- Ti2Al in P63/mmc, (11-20) surface: r²SCAN surface energy γ 2.07 J m⁻²
- Ca3La(CN2)2F5 in No. 8: HSE06 heat of formation -2.42 eV per atom
- Fe7Si4O16 in No. 14: r²SCAN+U ρ 4.25 g cm⁻³, energy relative to competing phases 19 meV atom⁻¹
- CaAg2Se2 in P-3m1: HSE06 calculated smallest direct band-gap energy E_g,dir 1.49 eV
- ZrZn2Sn(0 0 1) surface in No. 123: r²SCAN surface energy γ 1.22 J m⁻²
- omega-phase zirconium(21-31) surface: r²SCAN surface energy γ 1.95 J m⁻² [experiment: Zr (α (hcp), P63/mmc): mean surface energy = 1.9 J/m²]
- Fe6Ge2B in P-62m: r²SCAN ρ 7.97 g cm⁻³, energy relative to competing phases 22 meV atom⁻¹, atomization energy per atom 4.76 eV per atom, electronic DOS g(E_F) 0.51 per eV per atom
- Zr4Fe4Ge7 in I4/mmm: r²SCAN mean atomic volume 15.7 Å³ per atom
- MnPtAl in No. 194: r²SCAN mean atomic volume 14.9 Å³ per atom
- MnFeAl12 in No. 38: r²SCAN modulus of rigidity (G) 71 GPa, elastic modulus (E) 173 GPa
- Fe2SiO4 in Pnma: HSE06 K_HSE06 136 GPa, G_HSE06 44.7 GPa, modulus of elasticity (HSE06) 121 GPa [experiment: bulk modulus = 137.33 GPa (fayalite, 298 K, isothermal), shear modulus = 51 GPa (fayalite, 298 K, polycrystalline average), Young's modulus = 141 GPa (296 K, from the bulk modulus and Poisson's ratio measured by Chung)]
- TeBr in No. 12, scheme: MBD, parts: chains: HSE06 without dispersion (on r²SCAN+rVV10's structures) inter-chain binding energy per unit length from dispersion-uncorrected HSE06 -8 meV/Å
- Sr4Zn3Ga in No. 6: r²SCAN modulus of rigidity (G) 13 GPa, elastic modulus (E) 35 GPa
- Pr2Co3RuSi4 in No. 115: r²SCAN ρ 6.91 g cm⁻³, energy relative to competing phases 5 meV atom⁻¹, electronic DOS g(E_F) 0.45 per eV per atom
- Y2ScN3 in No. 164: r²SCAN B_0 181 GPa
- ZnAlPS in No. 25: r²SCAN magnetic moment 0.00 Bohr magnetons per atom